Computed values

PbSb2O6 (P-31m) by TPSS (remark: doubtful: it includes the strain energy of another functional's geometry) → formation energy -1.50 eV per atom
CdSn3O4 (Amm2), sheet, 1 layer by DFT-r2SCAN (remark: doubtful: it includes the strain energy of another functional's geometry) → formation energy -1.20 eV per atom
Ga4TeSe2S (Cm) by r²SCAN+D3(BJ) → formation energy -0.62 eV per atom
trigonal Cd4Ag7Cu (P-3m1) by PET-OMat-S (machine-learned potential) → formation energy 0.04 eV per atom
ScTaGe4 (F222) by DFT-PBE → formation energy -0.33 eV per atom
orthorhombic WMo2NbSe8 (Pmm2) by RPBE (remark: doubtful: it includes the strain energy of another functional's geometry) → formation energy -0.59 eV per atom
cubic WK2Br6 (Fm-3m) by DFT-PBEsol (remark: doubtful: it includes the strain energy of another functional's geometry) → formation energy -1.13 eV per atom [measured: WK2Br6 (phase not stated): formation enthalpy -1085 kJ/mol (single crystal, 298 K)]
rhombohedral Sn2BiNaO6 (R3) by MACE-MPA-0 (machine-learned potential) → formation energy -1.69 eV per atom
orthorhombic Re2YGeC (Cmcm) by DFT-PBEsol → formation energy -0.31 eV per atom
cubic AlNb4Te8 (F-43m) by SevenNet-0 (machine-learned potential) → formation energy -0.47 eV per atom
rhombohedral ordered GaP0.6As0.4 (R3m) by DFT-PBEsol → formation energy -0.36 eV per atom
tetragonal AgTeSe2 (I4/mmm) by DFT-r2SCAN → formation energy 0.01 eV per atom
SiC (Pmma) by MACE-MPA-0 (machine-learned potential) → formation energy 0.16 eV per atom [measured: SiC (F-43m): formation enthalpy -73.1 kJ/mol (give or take 0.033, at 298 K)]
VSnS4 (P2/m) by DFT (LDA) → formation energy -0.70 eV per atom
rhombohedral ordered Mg0.5Zn0.5Si0.5Ge0.5O3 (R3) by PBEsol+D3(BJ) (remark: doubtful: it includes the strain energy of another functional's geometry) → formation energy -2.28 eV per atom
rhombohedral AlGaS3 (R-3) by DFT-PBEsol → formation energy -0.85 eV per atom